DFT results

rhombohedral Na6OsO6 (R-3, no. 148) | HSE06 | calculated least direct gap 1.50 eV
orthorhombic KBe2PH2 (Cmcm, no. 63) | HSE06 | calculated least direct gap 3.53 eV | calculated band gap with spin-orbit coupling 3.34 eV
CaNiNpO6 (C2/c) | HSE06 | calculated least direct gap 2.46 eV | calculated band gap with spin-orbit coupling 2.19 eV
monoclinic ordered Rb0.5Na1.5AuSb (Pm, no. 6) | HSE06 | calculated least direct gap 1.16 eV | calculated band gap with spin-orbit coupling 0.68 eV | calculated least direct gap with spin-orbit coupling 1.06 eV
SnSe2 (Fd-3m) | HSE06 | calculated least direct gap 1.17 eV | calculated band gap with spin-orbit coupling 0.92 eV | calculated least direct gap with spin-orbit coupling 1.04 eV; vs expt.: SnSe2 (P-3m1): smallest direct gap 1.62 eV (optical measurement), band gap 1.03 eV
BaSnB12 (Fm-3m) | HSE06 | calculated least direct gap 0.85 eV | calculated band gap with spin-orbit coupling 0.86 eV | calculated least direct gap with spin-orbit coupling 0.86 eV
C13H17N3O (P21) | HSE06 | calculated least direct gap 4.79 eV | calculated band gap with spin-orbit coupling 4.68 eV
triclinic AgMnPO4 (P-1, no. 2) | HSE06 | calculated least direct gap 3.32 eV
orthorhombic PbTm2Se4 (Pnma, no. 62) | HSE06 (remark: 4f levels left out) | calculated least direct gap 2.66 eV
trigonal Fr2NpF6 (P-3m1, no. 164) | r²SCAN+U | calculated least direct gap 2.91 eV | calculated band gap with spin-orbit coupling 2.74 eV
monoclinic K3Bi2InS6 (C2/m, no. 12) | HSE06 | calculated least direct gap 2.53 eV | calculated band gap with spin-orbit coupling 1.94 eV | calculated least direct gap with spin-orbit coupling 1.99 eV
rhombohedral Ba4ScWReO12 (R3m, no. 160) | HSE06 | calculated least direct gap 3.30 eV | calculated band gap with spin-orbit coupling 3.20 eV | calculated least direct gap with spin-orbit coupling 3.24 eV